AuIF6 (Immm)
functional: optB88-vdW
computed band gap: 0.5 eV

MnS2 (manganese disulfide) (P-3m1), (0001) plane strained biaxially by +2.4%
functional: DFT (LDA)
net moment: 0.8 μB/atom

Zr4TaN4 (I4/m)
functional: DFT (r2SCAN)
volume: 13 Å³/atom

LaSc3As4 (Cmmm), using the LaY3As4 cell parameters
functional: hybrid DFT (HSE06)
computed band gap: 0.0 eV

Rh5CuAl6 (Cmmm)
functional: SevenNet-l3i5 (machine-learned potential)
energy of formation: -1.0 eV/atom

Mo2VSi2 (P4/mbm), +1.2% biaxial strain in the (001) plane
functional: LAK
density of states within about 0.2 eV of the Fermi level: 0.667 states/eV per atom

Sc3CoPt2 (P4/mmm), at 8 GPa
functional: LDA (VWN)
remark: doubtful
largest spin moment on one atom: 0.199 μB

Rh2Pd2SbAs (P4mm)
functional: hybrid DFT (HSE06)
energy of formation: -0.7 eV/atom

NpSe (Fm-3m)
functional: DFT (PBEsol)
volume: 23 Å³/atom

RuPtP (F-43m), (110) plane strained biaxially by +1%
functional: DFT (r2SCAN)
volume: 15 Å³/atom

Fe3N8 (R-3m), 120° magnetic order
functional: DFT (r2SCAN)
largest spin moment on one atom: 1.071 μB
energy relative to the parallel start: 62.60 meV per Fe atom

MgIn2CdCl6 (R3)
functional: DFT (PBEsol)
mean electron mass: 0.55 m_e

Ru3MoN2 (P3m1)
functional: r2SCAN+rVV10
computed band gap: 0.0 eV

AgC2N3 (Cmcm), +1% uniaxial strain along [001]
functional: DFT (r2SCAN)
volume: 14 Å³/atom
experimental value: unstrained AgC2N3 (Pnma): volume = 14.53 Å³/atom (diffraction)

BaHgPb (P63/mmc)
functional: SCAN
remark: doubtful: it includes the strain energy of another functional's geometry
energy of formation: -0.7 eV/atom

Au2In (Pnma), using the Pd2In cell parameters
functional: DFT (r2SCAN)
mean distance to the nearest neighbour: 2.765 Å
mean distance from the Au site to its 12 nearest neighbours: 2.869 Å